First-principles data

[PBEsol] orthorhombic SnPbSc2O6 [Pmm2, no. 25]: harmonic average of the effective mass of holes over crystal directions = 0.717 m0
[r2SCAN] rhombohedral ordered Ge0.25Si0.75O2 [R3m, no. 160]: volume per atom = 17.8 Å³ per atom
[PBE] triclinic Li3AlAs2Mo2O14 [P-1, no. 2], uniaxial ε_[001] = +2.4%, ε_⊥ = 0: elastic strain energy = 2.296 meV atom⁻¹, uniaxial stress σ (positive in tension) = 3.011 GPa
[PBEsol] AgCuAl2 [P-6m2] (remark: without LO-TO splitting): highest-frequency Γ mode without LO–TO splitting = 291 1/cm
[HSE06@PBE] Zn8Se2Te3S3 [Pm]: calculated minimum direct band gap = 1.711 eV
[PBEsol] orthorhombic Sn2NiPdCu4 [Pmm2, no. 25]: calculated band gap = 0.00 eV
[B3LYP] orthorhombic ordered Ge0.375Si0.625 [Pmm2, no. 25]: calculated band gap = 1.58 eV
[GFN1-xTB (tight binding)] alpha-Sn: shear modulus (VRH average) = 17.07 GPa, VRH-averaged elastic modulus E = 46.70 GPa, elastic stiffness constant C11 = 74.56 GPa, elastic stiffness constant C12 = 50.92 GPa, elastic stiffness constant C44 = 21.84 GPa, Poisson's ratio (Hill) = 0.368; vs experiment: C11 = 69 GPa (gray tin, 300 K), C12 = 29.3 GPa (inelastic neutron scattering), C44 = 32 GPa (inelastic neutron scattering data); Sn (body-centred tetragonal, I41/amd): shear modulus = 19 GPa, Young's modulus = 55 GPa; Sn (tetragonal, I41/amd): Poisson's ratio = 0.33 (298 K)
[SCAN] In6CrO12 [R-3]: enthalpy of formation = -1.74 eV/atom
[PBEsol] NaLiBi2O6 [R3] (remark: doubtful): harmonic average of the effective mass of holes over crystal directions = 5.138 m0
[PBEsol] trigonal GeSi2 [P-3m1, no. 164], uniaxially strained by +2.4% along [1-100]: volume per atom = 21.1 Å³ per atom
[PET-MAD-S 1.6 (machine-learned potential)] tetragonal ordered In0.6Ga0.4P [I-4m2, no. 119], uniaxially strained by +2.4% along [100]: volume per atom = 23.7 Å³ per atom
[r2SCAN] rhombohedral ordered Al0.5In0.5 [R-3m, no. 166]: enthalpy of formation = 0.22 eV/atom
[PBEsol] hexagonal Ni2In [P63/mmc]: N(E) within ~0.2 eV of E_F = 0.680 states/eV per atom
[PET-MAD-S 1.6 (machine-learned potential)] BaSrTi2O6 [Imm2], +2.4% uniaxial strain along [100], other dimensions held: elastic strain energy = 5.384 meV atom⁻¹, uniaxial stress σ (positive in tension) = 5.576 GPa
[PBE] trigonal LiNaSO [P3m1, no. 156], at 20 GPa: volumetric change = -29.00 %
[MACE-MPA-0 (machine-learned potential)] cubic InRbCs2F6 [Fm-3m, no. 225]: bulk modulus B_0 = 29 GPa
[PBE] monoclinic NbLiO3 [C2/m, no. 12], (010) in-plane biaxial strain of -2.25%, no out-of-plane cell relaxation: calculated minimum direct band gap = 3.653 eV; vs experiment: unstrained NbLiO3 (R3c): smallest direct gap = 3.9 eV (single crystal, 298 K, direct transition)
[PBEsol] Zr3Fe4Sb2 [P-62m], +4.5% uniaxial strain along [11-20], other dimensions held (remark: doubtful): shortest Fe–X distance (X in the first shell) = 2.411 angstrom
[LAK] orthorhombic PdPtSi2 [Pmn21, no. 31]: N(E) within ~0.2 eV of E_F = 0.211 states/eV per atom
[r2SCAN] SnGeSi5C5 [Cm], -2% biaxial strain in the (001) plane: a-axis lattice constant = 16.37 angstrom, unit-cell parameter b = 2.911 angstrom, c lattice constant = 10.19 angstrom, crystal density = 3.328 g/cm^3, average nearest-neighbour interatomic distance = 1.846 angstrom, shortest Si–X distance (X in the first shell) = 1.730 angstrom
[MACE-MPA-0 (machine-learned potential)] tetragonal SnSi5 [I-4m2, no. 119], uniaxially strained by -3.6% along [100]: volume per atom = 22.3 Å³ per atom
[WC] hexagonal AlMn6BSb [P-6, no. 174], ferromagnetic (remark: doubtful: it includes the strain energy of another functional's geometry): enthalpy of formation = -0.01 eV/atom
[PBE+D3(BJ)] rhombohedral ordered InTe0.5Se0.5 [R3m, no. 160]: lowest Γ-point phonon frequency excluding acoustic modes (imaginary reported as negative) = 35.28 1/cm